Within HSE, CaZnPtGe2 [I-4m2] (remark: doubtful: it includes the strain energy of another functional's geometry) is found to have a ΔE_f of -0.61 eV atom⁻¹. Ga5P4Sb [I-4m2] was studied in N12 (remark: without LO-TO splitting), where its top zone-centre optical mode equals 376 1/cm. Within AM05, PdIn [Pnma] is found to have a DOS within ~0.2 eV of E_F of 0.398 states/eV per atom. Within r²SCAN, MgYAlGe2 [P3m1] is found to have a unit-cell parameter a of 4.264 angstrom, a unit cell dimension c of 6.910 angstrom, a ρ of 4.356 g cm⁻³ and a mean NN distance of 2.677 angstrom. VP [I4_1md] was studied in DFT-LDA, where its atomic volume equals 12.7 Å3/atom. When VP (P63/mmc) is measured, the volume is 13.62 Å³/atom (diffraction). Within HSE, SrNiAgZn [R3m] is found to have a ΔE_f of -0.13 eV atom⁻¹. AuPd2Sn [P3m1] was studied in GGA-PBEsol, where its atomic volume equals 17.4 Å3/atom. AgNiCu2 [Pmm2] was studied in GGA-PBEsol, where its Voigt-Reuss-Hill Poisson ratio ν_VRH equals 0.371, its polycrystalline longitudinal sound velocity equals 4.776 km/s, its S-wave velocity of the polycrystalline material equals 2.160 km/s and its Debye temperature from elastic wave velocities equals 313.1 K.